Simulation summary

Compound, Space group, Method, Volumetric mass density [g/cm3], Average nearest-neighbor distance ⟨dNN⟩ [Å], Unit-cell edge length a [Å], Mean distance d_avg of the 8 nearest atoms from the Ru site [Å], observed
B2 RuGa, Pm-3m, PBE, 10.20, 2.624, 3.030, 2.624, a = 3.01 Å (diffraction)